{"compound": "KRbCl2F2", "space_group": "Cmcm", "method": "PBEsol+D3", "volume [Å³/atom]": 22.6}
{"compound": "BaAg2AuZn", "space_group": "I4mm", "method": "PET-MAD-S 1.6 (machine-learned potential)", "volume [Å³/atom]": 23.5}
{"compound": "AgCNS", "space_group": "Pnnm", "system": "(001) in-plane biaxial strain of -1.5%", "method": "r2SCAN+D3(BJ)+SOC", "volume [Å³/atom]": 19.2, "measured": "unstrained AgCNS (Pnnm): volume = 20.16 Å³/atom (diffraction)"}
{"compound": "Ti2Ru3Ga", "space_group": "P4/mmm", "method": "DFT-LDA", "volume [Å³/atom]": 13.6}
{"compound": "SnTiS2Se2", "space_group": "P3m1", "method": "rVV10", "volume [Å³/atom]": 23.5}
{"compound": "L12 NbRu3", "system": "+1% [001] uniaxial strain", "method": "DFT (PBEsol)", "volume [Å³/atom]": 14.3}
{"compound": "ordered Cs0.5Rb0.5AgSe", "space_group": "P4mm", "method": "r2SCAN meta-GGA", "volume [Å³/atom]": 29.8}
{"compound": "ordered Cd0.2Mg0.8O", "space_group": "I-4m2", "method": "DFT-LDA", "volume [Å³/atom]": 12.5}
{"compound": "CSi7", "space_group": "Amm2", "method": "DFT (PBEsol)", "volume [Å³/atom]": 17.3}
{"compound": "LiIrBiAsO6", "space_group": "R3", "method": "MACE-MPA-0 (machine-learned potential)", "volume [Å³/atom]": 12.7}
{"compound": "ordered TiPtNiIn0.5Al0.5", "space_group": "P-4m2", "system": "under 6 GPa pressure", "method": "vdW-DF3-opt2", "volume [Å³/atom]": 14.2}
{"compound": "InAl3PSb3", "space_group": "R3m", "system": "-2% uniaxial strain along [11-20]", "method": "r2SCAN meta-GGA", "volume [Å³/atom]": 28.2}
{"compound": "Al2Ga2GeSb2Te", "space_group": "C2", "method": "r2SCAN+D3(BJ)", "volume [Å³/atom]": 27.5}
{"compound": "laitakarite (Bi4Se3)", "space_group": "R-3m", "system": "+3% biaxial strain in the (0001) plane", "method": "vdW-DF3-opt1", "volume [Å³/atom]": 30.6, "measured": "unstrained Bi4Se3 (R-3m): volume = 30.08 Å³/atom (diffraction)"}
{"compound": "magnesium sulfide", "space_group": "F-43m", "method": "CHGNet 0.3.0 (machine-learned potential)", "volume [Å³/atom]": 23.1, "measured": "MgS (Fm-3m): volume = 17.61 Å³/atom (diffraction)"}
{"compound": "ordered Ba0.5Sr0.5Si2", "space_group": "F-43m", "method": "r2SCAN meta-GGA", "volume [Å³/atom]": 24.6}